Simulation summary

When C31H19N3 (space group No. 9) (at p = 4.5 GPa) is calculated with r²SCAN+D3(BJ) (remark: doubtful: the cell isn't fully relaxed), the V/N is 8.2 A^3/atom. In the lab, C31H19N3 (Cc) at ambient pressure shows a volume of 10.31 Å³/atom (102 K, diffraction).
When C2H8FN4O4P (space group Cc) (-2.4% uniaxial strain along [001]) is calculated with HSE06+BSE, the exciton binding energy (lowest direct state) is 2.995 eV, the first bright exciton energy EX is 4.816 eV and the index of refraction n at a wavelength of 589 nm accounting for electron-hole attraction is 1.700.
When Ru4ZrTi3 (space group No. 12) (cell parameters taken from Hf3ZrRu4) is calculated with HSE06, the average DOS within approximately ±0.4 eV of the Fermi level is 0.183 states/eV per atom.
When HgMgGe2P4 (space group No. 82) is calculated with PBEsol (remark: without LO-TO splitting), the top zone-centre optical mode is 381 cm^-1.
We ran PBEsol on Mn2BaGe2 (space group No. 139) (biaxially strained by -2% in the (001) plane) and found that its average DOS within approximately ±0.2 eV of the Fermi level is 0.606 states/eV per atom, its DOS spin polarization near EF is -42.85 %, its maximum site-projected spin moment is 2.291 μB, its magnetocrystalline anisotropy energy (positive for an easy axis) is 0.280 meV atom⁻¹, its magnetocrystalline anisotropy energy per unit volume (positive values favor an easy axis) is 2.245 MJ/m³ and its orbital magnetic moment of the most magnetic element is 0.028 μB. In the lab, unstrained Mn2BaGe2 (I4/mmm) shows an ordered moment of 3.6 μB (for Mn, roughly, at 2 K, by neutron diffraction).
When TiBi2AlO6 (space group R3) is calculated with PBEsol, the density is 8.420 g/cm3, the mean nearest-neighbor separation is 2.002 Å, the lattice constant a is 5.515 Å, the unit-cell edge length c is 13.23 Å and the ⟨dNN⟩ (Al site, 6-fold coordination) is 1.926 Å.
We ran TPSS on MgSr4Te5 (space group No. 139) and found that its harmonic average of the effective mass of holes over crystal directions is 0.392 m_e.
We ran SevenNet-l3i5 (machine-learned potential) on Hg2Zn3Se5 (space group No. 160) and found that its C44 is 14.62 GPa, its Poisson's ratio νH in the Hill approximation is 0.347, its longitudinal sound velocity vl (polycrystalline) is 3.405 km s⁻¹, its S-wave velocity of the polycrystalline material is 1.646 km s⁻¹ and its θD^el is 184.9 K.